First-principles data

Crystal & Symmetry & Method & Result & measured \\
\hline
SrAgZnGa & #160 & PET-OMat-S (machine-learned potential) & Hill-averaged shear modulus G$_{H}$ 17.78 GPa; Hill Young's modulus E$_{H}$ 46.38 GPa; elastic stiffness coefficient c$_{11}$ 86.33 GPa; elastic stiffness coefficient c$_{12}$ 37.62 GPa; elastic stiffness coefficient c$_{13}$ 14.93 GPa; elastic stiffness coefficient c$_{33}$ 60.64 GPa & - \\
TaIrSi & #216 & PET-MAD-S 1.6 (machine-learned potential) & Hill-averaged shear modulus G$_{H}$ 90.67 GPa; Hill Young's modulus E$_{H}$ 237.5 GPa; elastic stiffness coefficient c$_{11}$ 297.2 GPa; elastic stiffness coefficient c$_{12}$ 163.9 GPa; elastic stiffness coefficient c$_{44}$ 111.4 GPa; Poisson's ratio (Voigt–Reuss–Hill average) 0.310 & - \\
Cs$_{2}$RbKI$_{4}$ & #65 & LDA & Hill-averaged shear modulus G$_{H}$ 7.34 GPa; Hill Young's modulus E$_{H}$ 19.46 GPa; maximum zone-centre vibrational frequency of the computational cell 111.1 cm^-1; Poisson's ratio (Voigt–Reuss–Hill average) 0.326; longitudinal acoustic velocity (polycrystalline average) 2.656 km s⁻¹; isotropic aggregate V$_{S}$ 1.349 km s⁻¹ & - \\
CaNiGeSi$_{2}$ & #107 & PET-OMat-S (machine-learned potential) & Hill-averaged shear modulus G$_{H}$ 39.76 GPa; Hill Young's modulus E$_{H}$ 103.7 GPa; elastic stiffness coefficient c$_{11}$ 117.0 GPa; elastic stiffness coefficient c$_{12}$ 68.69 GPa; elastic stiffness coefficient c$_{13}$ 65.33 GPa; elastic stiffness coefficient c$_{33}$ 166.0 GPa & - \\
NbTiSi$_{4}$ & #12 & PET-OMAD-S (machine-learned potential) & Hill-averaged shear modulus G$_{H}$ 67.36 GPa; Hill Young's modulus E$_{H}$ 175.1 GPa; Poisson's ratio (Voigt–Reuss–Hill average) 0.300; longitudinal acoustic velocity (polycrystalline average) 6.896 km s⁻¹; isotropic aggregate V$_{S}$ 3.689 km s⁻¹; Debye temperature (elastic) 507.1 K & - \\
CuHg$_{2}$AlS$_{4}$ & #82 & r2SCAN & Hill-averaged shear modulus G$_{H}$ 23.92 GPa; Hill Young's modulus E$_{H}$ 64.51 GPa; elastic stiffness coefficient c$_{11}$ 92.54 GPa; elastic stiffness coefficient c$_{12}$ 62.76 GPa; elastic stiffness coefficient c$_{13}$ 61.02 GPa & - \\
wurtzite GaN & P63mc & PET-OMAD-S (machine-learned potential) & Hill-averaged shear modulus G$_{H}$ 102.4 GPa; Hill Young's modulus E$_{H}$ 258.8 GPa; elastic stiffness coefficient c$_{11}$ 333.6 GPa; elastic stiffness coefficient c$_{12}$ 130.1 GPa; elastic stiffness coefficient c$_{13}$ 86.35 GPa; elastic stiffness coefficient c$_{33}$ 366.8 GPa & shear modulus = 118 GPa, Young's modulus = 305 GPa (hexagonal, Voigt average of measured single-crystal stiffnesses), C11 = 390 GPa (single crystal, 300 K), C12 = 141 GPa (wurtzite, 300 K), C13 = 103.7 GPa (wurtzite, 0 K, antenna-transmission acoustic resonance), C33 = 398 GPa (wurtzite) \\
MnReAl10 & Imm2 & PBEsol & Hill-averaged shear modulus G$_{H}$ 70.21 GPa; Hill Young's modulus E$_{H}$ 178.3 GPa; maximum zone-centre vibrational frequency of the computational cell 438.6 cm^-1; alloy formation enthalpy from the P$\bar{6}$2m parent compounds MnAl$_{5}$ and ReAl$_{5}$ 3.850 meV/atom; Poisson's ratio (Voigt–Reuss–Hill average) 0.270; longitudinal acoustic velocity (polycrystalline average) 6.751 km s⁻¹ & - \\
SrAgCuZn & R3m & PET-OMAD-S (machine-learned potential) & Hill-averaged shear modulus G$_{H}$ 20.77 GPa; Hill Young's modulus E$_{H}$ 53.95 GPa; elastic stiffness coefficient c$_{11}$ 100.9 GPa; elastic stiffness coefficient c$_{12}$ 45.03 GPa; elastic stiffness coefficient c$_{13}$ 19.53 GPa; elastic stiffness coefficient c$_{33}$ 57.58 GPa & - \\
CsLu$_{2}$F$_{7}$ & #65 & SevenNet-0 (machine-learned potential) & Hill-averaged shear modulus G$_{H}$ 34.23 GPa; Hill Young's modulus E$_{H}$ 88.37 GPa; maximum zone-centre vibrational frequency of the computational cell 482.8 cm^-1; Poisson's ratio (Voigt–Reuss–Hill average) 0.291; longitudinal acoustic velocity (polycrystalline average) 4.396 km s⁻¹; isotropic aggregate V$_{S}$ 2.388 km s⁻¹ & - \\
AgCuAl & #9 & PET-OMat-S (machine-learned potential) & Hill-averaged shear modulus G$_{H}$ 36.18 GPa; Hill Young's modulus E$_{H}$ 97.84 GPa; Poisson's ratio (Voigt–Reuss–Hill average) 0.352; longitudinal acoustic velocity (polycrystalline average) 4.617 km s⁻¹; isotropic aggregate V$_{S}$ 2.206 km s⁻¹; Debye temperature (elastic) 301.0 K & - \\
ZnAlNO & #29 & PBEsol & Hill-averaged shear modulus G$_{H}$ 75.67 GPa; Hill Young's modulus E$_{H}$ 197.7 GPa; Poisson's ratio (Voigt–Reuss–Hill average) 0.306; longitudinal acoustic velocity (polycrystalline average) 7.663 km s⁻¹; isotropic aggregate V$_{S}$ 4.051 km s⁻¹ & - \\
GeSi$_{3}$ & #42 & r2SCAN & Hill-averaged shear modulus G$_{H}$ 50.26 GPa; Hill Young's modulus E$_{H}$ 125.5 GPa; Poisson's ratio (Voigt–Reuss–Hill average) 0.249; empirically predicted hardness H$_{V}$ 7.590 GPa; longitudinal acoustic velocity (polycrystalline average) 7.102 km s⁻¹ & - \\
BiAuTe$_{2}$ & #166 & PBEsol & Hill-averaged shear modulus G$_{H}$ 5.19 GPa; Hill Young's modulus E$_{H}$ 14.82 GPa; elastic stiffness coefficient c$_{11}$ 32.96 GPa; elastic stiffness coefficient c$_{12}$ 22.25 GPa; elastic stiffness coefficient c$_{13}$ 40.81 GPa & - \\
ZrIr2Ni & P4/mmm & PET-OMat-S (machine-learned potential) & Hill-averaged shear modulus G$_{H}$ 121.2 GPa; Hill Young's modulus E$_{H}$ 310.9 GPa; elastic stiffness coefficient c$_{11}$ 359.0 GPa; elastic stiffness coefficient c$_{12}$ 170.6 GPa; elastic stiffness coefficient c$_{13}$ 184.0 GPa; elastic stiffness coefficient c$_{33}$ 343.9 GPa & - \\
RbLiPtF$_{6}$ & #149 & PBEsol & Hill-averaged shear modulus G$_{H}$ 11.39 GPa; Hill Young's modulus E$_{H}$ 29.85 GPa; elastic stiffness coefficient c$_{11}$ 40.89 GPa; elastic stiffness coefficient c$_{12}$ 18.32 GPa; elastic stiffness coefficient c$_{13}$ 18.86 GPa & - \\